{"formula": "NdRuGe", "sg": "P4/nmm, No. 129", "xc": "r²SCAN", "volume [Å³/atom]": 21}
{"formula": "NaScHf2S6", "sg": "P-31m, No. 162", "xc": "r²SCAN", "volume [Å³/atom]": 24}
{"formula": "Zn4TcN5", "sg": "I-4, No. 82", "xc": "HSE", "volume [Å³/atom]": 12}
{"formula": "TlNiCo2S6", "sg": "P-31m", "xc": "r²SCAN", "volume [Å³/atom]": 21}
{"formula": "Pt3Rh4Se13", "sg": "P-3, No. 147", "xc": "r²SCAN+rVV10", "volume [Å³/atom]": 20}
{"formula": "NdSiC6", "sg": "P6/mmm, No. 191", "xc": "r²SCAN+D4", "volume [Å³/atom]": 12}
{"formula": "CuV2O5", "sg": "Pmmn, No. 59", "xc": "r²SCAN", "volume [Å³/atom]": 14}
{"formula": "ScAu2In", "sg": "P2/m, No. 10", "xc": "r²SCAN", "volume [Å³/atom]": 20, "expt.": "ScAu2In (Fm-3m): volume 18.73 Å³/atom (diffraction)"}
{"formula": "ordered In0.2Al0.8N", "sg": "Cmc21, No. 36", "xc": "HSEsol", "volume [Å³/atom]": 11}
{"formula": "Co2Ir5Ge", "sg": "Amm2, No. 38", "xc": "r²SCAN", "volume [Å³/atom]": 14}
{"formula": "Ba4Nb9HO16", "sg": "Cmmm, No. 65", "xc": "r²SCAN", "volume [Å³/atom]": 13}
{"formula": "LaNi2Si2", "sg": "I4/mmm, No. 139", "xc": "r²SCAN", "volume [Å³/atom]": 16}
{"formula": "Cs2Na10Pt14Cu8Zn", "sg": "C2/m, No. 12", "xc": "r²SCAN", "volume [Å³/atom]": 19}
{"formula": "HgBe7Te8", "sg": "C2, No. 5", "xc": "r²SCAN+rVV10", "volume [Å³/atom]": 24}
{"formula": "(As4S4)(S8)4", "sg": "C222, No. 21", "xc": "r²SCAN+rVV10", "volume [Å³/atom]": 27}
{"formula": "rocksaline MgMoN2", "xc": "r²SCAN+rVV10", "volume [Å³/atom]": 10, "expt.": "volume 9.68 Å³/atom (298 K, diffraction)"}
{"formula": "Li11Nb3WO15(O2)", "sg": "Cm, No. 8", "xc": "HSE", "volume [Å³/atom]": 10}
{"formula": "Li4MgCd2ZnTe4Br4", "sg": "Pmc21, No. 26", "xc": "r²SCAN", "volume [Å³/atom]": 30}
{"formula": "PdGeSb", "sg": "P213, No. 198", "xc": "r²SCAN", "volume [Å³/atom]": 21}
{"formula": "Na3LiMo6Se8", "sg": "P-1, No. 2", "xc": "r²SCAN", "volume [Å³/atom]": 20}
{"formula": "ZnAl4", "sg": "R-3m, No. 166", "xc": "r²SCAN", "volume [Å³/atom]": 16}
{"formula": "cubic double perovskite Sr2AlTaO6", "xc": "r²SCAN", "volume [Å³/atom]": 12}
{"formula": "cotunnite-type BaI2", "xc": "r²SCAN", "volume [Å³/atom]": 43, "expt.": "volume 42.18 Å³/atom (diffraction)"}
{"formula": "CdSnN2", "sg": "Pna21", "xc": "r²SCAN", "volume [Å³/atom]": 16}
{"formula": "RhPt3P8", "sg": "R-3", "xc": "r²SCAN", "volume [Å³/atom]": 16}
{"formula": "Rb2SeS4", "sg": "C2", "xc": "r²SCAN+rVV10", "volume [Å³/atom]": 33}
{"formula": "KZr8Ga2Si4As2", "sg": "Cmmm, No. 65", "xc": "r²SCAN", "volume [Å³/atom]": 20}
{"formula": "CuIn17Sb6S36", "sg": "Pm, No. 6", "xc": "HSEsol", "volume [Å³/atom]": 23}
{"formula": "Re7CN2", "sg": "P-3m1", "xc": "r²SCAN", "volume [Å³/atom]": 12}
{"formula": "CaCdFeAlO5", "sg": "P212121", "xc": "r²SCAN", "volume [Å³/atom]": 12}
{"formula": "Na2HfTe3", "sg": "C2/m, No. 12", "xc": "r²SCAN+rVV10", "volume [Å³/atom]": 29}
{"formula": "LaPtHg6", "sg": "Cmmm, No. 65", "xc": "r²SCAN", "volume [Å³/atom]": 25}